| Compound | Space group | Method | Remark | Volume per atom [A^3/atom] | expt. |
|---|---|---|---|---|---|
| Ti2Ga | P63/mmc | optB88-vdW | - | 16.0 | volume = 16.15 Å³/atom (diffraction) |
| NbIr | P4/mmm | HSE06+D3 | - | 15.1 | volume = 15.67 Å³/atom (diffraction) |
| orthorhombic lead bromide | - | OFR2 | - | 29.9 | volume = 30.32 Å³/atom (diffraction) |
| α-Sn$_2$Pd | - | r2SCAN0 | - | 21.4 | volume = 21.37 Å³/atom (diffraction) |
| pyrope (Al$_2$Mg$_3$Si$_3$O$_{12}$) | - | optB88-vdW | - | 9.6 | volume = 9.40 Å³/atom (diffraction) |
| BaIn2O4 | P21/c | r2SCANh | - | 14.7 | volume = 14.68 Å³/atom (diffraction) |
| Rb2CuVS4 | Fddd | AM05 | - | 27.1 | volume = 26.55 Å³/atom (293 K, diffraction) |
| K3Ta2AsSe11 | Cc | BLYP | it relaxed far from the starting structure | 33.7 | volume = 27.78 Å³/atom (diffraction) |
| Bi$_2$SrO$_6$ | P-31m | PBE | - | 16.6 | volume = 15.77 Å³/atom (diffraction) |
| V$_2$CAs MAX phase | - | revTPSS | - | 11.6 | - |
| YbKSiS$_4$ | P2$_1$ | B3LYP | - | 26.1 | volume = 24.10 Å³/atom (298 K, diffraction) |
| C15 V$_2$Hf | - | HSE06+D3 | - | 16.4 | volume = 16.87 Å³/atom (diffraction) |